Benchmark for C8H9NOS (P-1)

Volume: calculated: r2SCAN+D3(BJ) 9.67 Å³/atom; HSE06+D3 10.01 Å³/atom; rVV10 9.696 Å³/atom; r2SCAN+rVV10 9.6 Å³/atom | measured: 10.35 Å³/atom (223 K, diffraction)